Simulation summary

| Crystal | Space group | System | Functional | Remark | Result | experimental value |
|---|---|---|---|---|---|---|
| ZrVSi2 | #31 | shear strain of +3.6% between the [001] and [010] directions | PET-OMAD-S (machine-learned potential) | - | strain energy per atom 7.390 meV per atom; tangential stress 4.286 GPa | - |
| NaLaZr2O6 | #51 | +3.6% (010) biaxial strain, out-of-plane dimension fixed | PBE | doubtful | hole eff. mass (directional harmonic avg.) 5.553 mₑ | - |
| FeMnVO6 | #102 | - | PBE+U | - | magnetic moment 0.22 μB/atom | - |
| SrSnHfZrO6 | #160 | - | MACE-MPA-0 (machine-learned potential) | without LO-TO splitting | ω_max(Γ) 781 1/cm | - |
| Mo2Se3Te | #156 | +1.2% (0001) biaxial strain | PBE | doubtful | conduction-band effective mass 0.57 mₑ | - |
| Fe3C2 | #139 | +1% (001) biaxial strain | MACE-MPA-0 (machine-learned potential) | - | strain energy per atom 1.877 meV per atom; ⟨σ∥⟩ (tension positive) 3.207 GPa | - |
| B2 cobalt monoaluminide | #221 | in the unit cell of CoFe | PBE | without LO-TO splitting | ω_max(Γ) 331 1/cm | - |
| Sc3Si2Cl | #164 | - | PET-OMAD-S (machine-learned potential) | - | heat of formation -0.91 eV/atom | - |
| cubic perovskite lead metastannate | - | - | GW (G0W0 from PBE) | - | calculated minimum direct band gap 4.034 eV | PbSnO3 (Fd-3m): band gap = 2.8 eV (powder, UV-vis diffuse reflectance) |
| MoReS4 | P-6m2 | at 1 GPa | LDA | - | DOS within ~0.2 eV of EF 0.524 states/eV per atom | - |
| BaSrNb2O6 | #225 | -1.5% (001) biaxial strain | PBE | - | DOS within ~0.2 eV of EF 0.242 states/eV per atom; strain energy per atom 7.917 meV per atom; ⟨σ∥⟩ (tension positive) -6.133 GPa | - |
| plumbous oxide | - | two-dimensional crystal, in the unit cell of SnO | WC | - | calculated band gap 3.26 eV | - |
| VSeO4 | #14 | antiferromagnetic order between adjacent (010) planes | PBE0 | - | magnetic moment 0.00 μB/atom | - |
| SnSi7 | #215 | - | r2SCANh | - | calculated minimum direct band gap 0.807 eV | - |
| RuPt | #187 | +3% (11-20) biaxial strain | r²SCAN | - | DOS within ~0.2 eV of EF 1.474 states/eV per atom; average band velocity magnitude at EF 3.506 10⁵ m/s; strain energy per atom 36.91 meV per atom; ⟨σ∥⟩ (tension positive) 13.29 GPa | - |
| Ge2SSe | #31 | at 3 gigapascals | optB88-vdW | - | calculated minimum direct band gap 1.045 eV | Ge2SSe (alloy, Pnma) at ambient pressure: smallest direct gap = 1.38 eV (polarised absorption and photoreflectance) |
| Mg2AuCu3 | #166 | - | SevenNet-l3i5 (machine-learned potential) | - | wavenumber of the lowest-lying optical phonon at the Brillouin zone centre (negative if imaginary) 49.20 1/cm | - |
| HfSSe | - | two-dimensional crystal | PW91 | - | calculated band gap 0.84 eV | - |
| Ba3ScCoO6 | #167 | - | PBE+U | - | atomic volume 15.1 Å3/atom | - |
| body-centered cubic molybdenum | - | - | r²SCAN | - | unit-cell edge length a 3.153 angstrom; mass density 10.16 g cm⁻³; nearest-neighbor distance averaged over all atoms 2.731 angstrom; minimum distance from Mo to its nearest neighbors 2.731 angstrom; distance from Mo to its farthest first-shell neighbor 2.731 angstrom | a = 3.147 Å (powder, 298 K, X-ray diffraction), density = 10.2 g/cm³ (cubic) |
| SnSi3O8 | #65 | uniaxially strained by -1.6% along [001] | LDA | - | strain energy per atom 3.810 meV per atom; uniaxial tensile stress (negative in compression) -8.709 GPa | - |
| MnFePd6 | #123 | - | RPBE | - | calculated band gap 0.00 eV | - |
| K2TaBiO6 | #123 | - | r²SCAN | - | wavenumber of the lowest-lying optical phonon at the Brillouin zone centre (negative if imaginary) -129.7 1/cm | - |
| Ta3Re7 | #156 | at 6 gigapascals | PBEsol | - | DOS within ~0.2 eV of EF 0.910 states/eV per atom | - |